BiInSeTe₂, two-dimensional structure, bilayer, one layer rotated by 180°, Te directly above Se by SCAN (remark: doubtful) -> conduction band minimum below the vacuum level 5.3 eV
ZrWC (#156) by DFT-PBEsol -> average DOS within approximately ±0.4 eV of the Fermi level 0.581 states/eV per atom
Ge4S2TeSe (Pm), 3 + 3 superlattice by DFT (LDA) -> computed electronic band gap 0.3 eV
cubic KSnI₃ by DFT-PBE -> theoretical density 3.634 g cm⁻³, mean nearest-neighbour distance 3.393 Å, lattice parameter a 6.267 Å, avg. distance from K to its 12 NNs 4.431 Å
Ba2TiRuO6 (P4/mmm) by DFT (LDA) (remark: doubtful: it includes the strain energy of another functional's geometry) -> formation energy per atom -3.0 eV atom⁻¹
Mo2Ni2Cu2AlIr (Pmmm), 2 + 2 superlattice by DFT-PBEsol -> theoretical density 10.60 g cm⁻³, mean nearest-neighbour distance 2.604 Å, lattice parameter a 3.651 Å, lattice parameter b 3.714 Å, cell parameter along the c axis 15.16 Å, avg. distance from Al to its 12 NNs 2.638 Å
AgCu3Ni2Al2 (Pmm2) by SevenNet-l3i5 (machine-learned potential) -> modulus of rigidity (Hill average) 36.93 GPa, VRH Young's modulus 101.3 GPa, frequency of the highest optical mode at Γ in the computed cell 305.9 cm^-1, Poisson's ratio (Voigt–Reuss–Hill average) 0.372, speed of sound (longitudinal, polycrystalline) 4.884 km s⁻¹, S-wave velocity of the polycrystalline material 2.204 km s⁻¹
Mn₃Fe₃Ge₂ (#187) by DFT-PBEsol -> computed electronic band gap 0.0 eV
NbTiN₂ (#164) by PW91 -> formation energy per atom -1.3 eV atom⁻¹
ideal β-cristobalite GeO₂ by GLLB-SC -> average electron effective mass 0.38 m_e
SnSb₂Te₄, two-dimensional structure, bilayer, parallel stacking, Te over Sb by rVV10 -> conduction band minimum below the vacuum level 4.5 eV
CdMg₃S₄ (#8) by DFT-PBEsol -> average volume per atom 23 A^3/atom
PtPdTe₂Se₂ (#10), 1/1 superlattice by DFT-PBE -> average DOS within approximately ±0.4 eV of the Fermi level 0.416 states/eV per atom
BiSbS₃, two-dimensional structure, double layer, interlayer rotation 180°, S–S eclipsed across the interface by revPBE+D3(BJ) (remark: doubtful) -> conduction band minimum below the vacuum level 5.2 eV
NbSe2, sheet, two layers, parallel, Se over Se by PBE+D3(BJ) -> work function Φ 5.6 eV
Mg₄S₂TeSe (#160), 1/1 superlattice by DFT-PBEsol -> average volume per atom 26 A^3/atom
CsNaS (#129) by PBE+D3(BJ) -> εs 9
VAsBr, two-dimensional structure, bilayer, one layer rotated by 180°, As directly above V by DFT (LDA) (remark: doubtful) -> work function Φ 4.4 eV
Li₂Al₃Ag₃ (#59), 2/2 superlattice by PET-MAD-S 1.6 (machine-learned potential) -> modulus of rigidity (Hill average) 27.60 GPa, VRH Young's modulus 72.87 GPa, Poisson's ratio (Voigt–Reuss–Hill average) 0.320, speed of sound (longitudinal, polycrystalline) 4.382 km s⁻¹, S-wave velocity of the polycrystalline material 2.254 km s⁻¹, Debye temperature from elastic constants 298.3 K
Tl₂O, two-dimensional structure, two monolayers stacked with a 180° twist, thallium above deeper-lying thallium by PBEsol+D3(BJ) -> computed smallest direct gap 0.822 eV
zinc-blende AlP (F-43m) by DFT-PBE -> lattice parameter a 5.505 Å, theoretical density 2.307 g cm⁻³, mean nearest-neighbour distance 2.384 Å, avg. distance from P to its 4 NNs 2.384 Å [experimental value: a = 5.42 Å (zinc blende), density = 2.424 g/cm³]
Cd₂AsBr, two-dimensional structure, double layer, interlayer rotation 180°, Cd–Cd eclipsed across the interface by DFT-r2SCAN (remark: doubtful) -> work function Φ 4.6 eV
La₃Lu (#44) by DFT-PBEsol -> formation energy per atom 0.0 eV atom⁻¹
Ni₂SeS (#187), 1/1 superlattice by PET-OMat-S (machine-learned potential) -> modulus of rigidity (Hill average) 16.35 GPa, VRH Young's modulus 46.89 GPa, frequency of the highest optical mode at Γ in the computed cell 223.8 cm^-1, Poisson's ratio (Voigt–Reuss–Hill average) 0.434, speed of sound (longitudinal, polycrystalline) 4.617 km s⁻¹, S-wave velocity of the polycrystalline material 1.576 km s⁻¹
MoSTe, two-dimensional structure, bilayer, one layer rotated by 180°, Te directly above S by DFT (LDA) -> bilayer binding energy 0.106 J m-2
InGaS2, sheet, two layers, parallel, S over S by r2SCAN+D3(BJ) (remark: doubtful) -> conduction band minimum below the vacuum level 4.8 eV
ZrTiCl2F2 (P-6m2), 1 + 1 superlattice by DFT (LDA) -> average DOS within approximately ±0.4 eV of the Fermi level 0.810 states/eV per atom, spin polarisation of the electronic states near the Fermi level 26.26 %, maximum local spin moment 0.695 μ_B
Ba₂Sr₂TeSe₃ (#123), 1/1 superlattice by DFT-PBE -> formation energy per atom -1.9 eV atom⁻¹
BaSrNbTiO₆ (#123), 2/2 superlattice by SevenNet-0 (machine-learned potential) -> C44 70.51 GPa
tetragonal WSi₂ (#139) by PET-OMAD-S (machine-learned potential) -> average volume per atom 13 A^3/atom [experimental value: volume = 13.48 Å³/atom (diffraction)]
InNb3 (Pm-3n) by WC (remark: doubtful: the average over energy may be far from the value at the Fermi level itself, and can even change the other way) -> average DOS within approximately ±0.4 eV of the Fermi level 1.323 states/eV per atom
BiSbSe3, sheet, two layers, parallel, Se over Sb by r2SCAN+D3(BJ) (remark: doubtful) -> conduction band minimum below the vacuum level 4.9 eV